DFT results

RbBO2 (Fd-3m) / DFT-r2SCAN / volume: 10.8 Å³/atom; vs observed: RbBO2 (R-3c): volume = 16.12 Å³/atom (293 K, diffraction)
tetragonal SiS2 (I-42d) / DFT-r2SCAN / volume: 22.3 Å³/atom; vs observed: volume = 21.34 Å³/atom (diffraction)
LuSbO4 (P2/c) / DFT-r2SCAN / volume: 12.4 Å³/atom
cubic antiperovskite PbCa3O / DFT-HSE06 / volume: 22.8 Å³/atom; vs observed: volume = 22.77 Å³/atom (diffraction)
Th2N2Se (P-3m1) / DFT-r2SCAN / volume: 20.3 Å³/atom
GeB2O5 (Pna21) / DFT-r2SCAN / volume: 12.5 Å³/atom
C15 NaPt2 (Fd-3m) / DFT-PBE / volume: 18.1 Å³/atom; vs observed: volume = 17.45 Å³/atom (diffraction)
Pb2BeO3 (R32) / DFT-r2SCAN / volume: 20.4 Å³/atom
KCO2F (P1) / DFT-r2SCAN / volume: 16.0 Å³/atom
Bi2Pt2Cs (I4/mmm) / r²SCAN+rVV10 / volume: 30.3 Å³/atom
GaTeCl (P63mc) / r²SCAN+rVV10 / volume: 30.5 Å³/atom; vs observed: GaTeCl (Pnnm): volume = 28.80 Å³/atom (diffraction)
Ru2Mg2SiB (F222) / DFT-r2SCAN / volume: 14.8 Å³/atom
CoSBr (Pmmn) / r²SCAN+rVV10 / volume: 19.6 Å³/atom
Cs2InTe2Se2 (P-4m2) / r²SCAN+rVV10 / volume: 36.5 Å³/atom
Y2Tc3Ru (P63/mmc) / DFT-r2SCAN / volume: 18.1 Å³/atom
SnCu2Li (P63/mmc) / r²SCAN+rVV10 / volume: 14.8 Å³/atom
YCl3 (P63/mmc) / HSE06+D3 / volume: 30.8 Å³/atom; vs observed: YCl3 (C2/m): volume = 31.05 Å³/atom (diffraction)
KAsS2 (Pc) / rev-vdW-DF2 / volume: 28.6 Å³/atom
La2In2I (P63/mmc) / r²SCAN+rVV10 / volume: 32.1 Å³/atom
In2MnNiO6 (P21/c) / r²SCAN+U / volume: 10.4 Å³/atom
NaCl-type LaP / DFT-r2SCAN / volume: 28.0 Å³/atom; vs observed: volume = 27.34 Å³/atom (diffraction)
Bi4AgNa3 (P4/mmm) / r²SCAN+rVV10 / volume: 26.9 Å³/atom
MoRbO3F (P21/m) / DFT-r2SCAN / volume: 17.2 Å³/atom
PbNaP (P63mc) / r²SCAN+rVV10 / volume: 26.5 Å³/atom
Sn3Zr5B (P63/mcm) / DFT-r2SCAN / volume: 20.5 Å³/atom
Ti2ON (R-3m) / DFT-r2SCAN / volume: 9.7 Å³/atom
ScBC (P-6m2) / DFT-PBEsol / volume: 8.7 Å³/atom
BeErSi (P63/mmc) / DFT-r2SCAN / volume: 16.9 Å³/atom
Cs2CdI2Cl2 (I4/mmm) / r²SCAN+rVV10 / volume: 37.9 Å³/atom
CuY3C4 (Immm) / DFT-PBE / volume: 14.3 Å³/atom
InCa3 (Pm-3m) / DFT-r2SCAN / volume: 33.0 Å³/atom
Th2HgN2Se2 (P-4m2) / DFT-HSE06 / volume: 22.4 Å³/atom